With optB86b-vdW, we obtain for WReSe3Te (space group P3m1) a volume of 21.4 Å³/atom.

With HSE06, we obtain for LaAlSeS (space group Pm) a volume of 23.6 Å³/atom.

With PET-OMat-S (machine-learned potential), we obtain for NaBC (space group P63/mmc) (+3% biaxial strain in the (0001) plane) a volume of 10.2 Å³/atom.

When RbScO2 (P63/mmc) is measured, the volume is 14.63 Å³/atom (diffraction). Calculations on RbScO2 (space group I-42d) with PBEsol yield a volume of 18.8 Å³/atom.

Calculations on Ba2Cd2Cu4ZnHg (space group C222) with BEEF-vdW yield a volume of 24.2 Å³/atom.

Calculations on PoAlGaS4 (space group I-4) with PBEsol yield a volume of 23.3 Å³/atom.

Calculations on HfRu2Ge (space group Fm-3m) with HSE06 yield a volume of 14.9 Å³/atom.

Calculations on Pb4CdSTe4 (space group R-3m) (+3% [1-100] uniaxial strain) with MACE-MPA-0 (machine-learned potential) yield a volume of 32.7 Å³/atom.

Calculations on La4Ga2Si3Ge3 (space group C2) with PBEsol yield a volume of 22.1 Å³/atom.

With r2SCAN, we obtain for Sc2AlN3 (space group Immm) (under an applied pressure of 10 GPa) a volume of 10.1 Å³/atom.

With r2SCAN+D3(BJ), we obtain for Ca2MgSnN (space group P4/mmm) a volume of 20.9 Å³/atom.

Experimentally, unstrained ZrSi2 (Cmcm) has a volume of 16.71 Å³/atom (diffraction). With MS-B86bl, we obtain for ZrSi2 (space group Cmcm) (+1.5% uniaxial strain along [100]) a volume of 16.8 Å³/atom.

Calculations on TaMoSe2Te2 (space group P3m1) (-1.6% biaxial strain in the (0001) plane) with rVV10 yield a volume of 24.2 Å³/atom.

Calculations on Ag5In (space group P2/m) with PET-OMAD-S (machine-learned potential) yield a volume of 17.3 Å³/atom.

Measurements on YH2 (Fm-3m) find a volume of 12.02 Å³/atom (diffraction). With WC, we obtain for delta-YH2 a volume of 11.3 Å³/atom.

With r2SCAN+D3(BJ)-ATM, we obtain for ZrMoS4 (space group Cm) a volume of 19.9 Å³/atom.

Calculations on H3OI (space group R3m) with rVV10 (remark: doubtful: it relaxed to a cell whose proportions differ from the given one's by over 8%) yield a volume of 15.9 Å³/atom.

With HSE06, we obtain for Ba2H2O2ClBr (space group P3m1) a volume of 23.1 Å³/atom.

When RuSe2 (Pa-3) is measured, the volume is 17.41 Å³/atom (diffraction). With WC, we obtain for RuSe2 (space group P42/mnm) a volume of 20.4 Å³/atom.

With PET-MAD-S 1.6 (machine-learned potential), we obtain for Fr2PI3Br2 (space group Cm) a volume of 44.8 Å³/atom.

Calculations on TiTe3 (space group P21/m) with HSE06+D3(BJ) yield a volume of 24.6 Å³/atom.

With HSE06+D3(BJ), we obtain for K2ThIBr5 (space group Cm) a volume of 39.0 Å³/atom.

Measurements on PbO2 (P42/mnm) find a volume of 13.88 Å³/atom (diffraction). With PBEsol, we obtain for PbO2 (space group C2/m) a volume of 14.8 Å³/atom.

With r2SCAN, we obtain for Fe3GaAl2 (space group P4/mmm) ((001) biaxial strain, ε = -2.4%) (remark: doubtful: it relaxed to a cell whose proportions differ from the given one's by over 8%) a volume of 12.0 Å³/atom.

Calculations on IrAuIn2 (space group Pmmm) with r2SCAN+SOC yield a volume of 18.2 Å³/atom.

With r2SCAN, we obtain for TiTa2VC2 (space group Pm) a volume of 12.8 Å³/atom.

Calculations on NbMo2W (space group P4/mmm) with TM yield a volume of 16.1 Å³/atom.

Calculations on CaRh2C2 (space group Fddd) with HSE06 yield a volume of 13.4 Å³/atom.

Calculations on Ta2Au (space group Fmmm) with PBEsol yield a volume of 17.2 Å³/atom.

Calculations on Mg3N2 (space group P-3m1) with optB88-vdW yield a volume of 11.9 Å³/atom.

Calculations on ScInAl2N4 (space group P-4m2) with r2SCAN+rVV10 yield a volume of 12.5 Å³/atom.

With r2SCAN+D3(BJ), we obtain for WSTe (space group R3m) ((0001) biaxial strain, ε = -1%) a volume of 21.2 Å³/atom.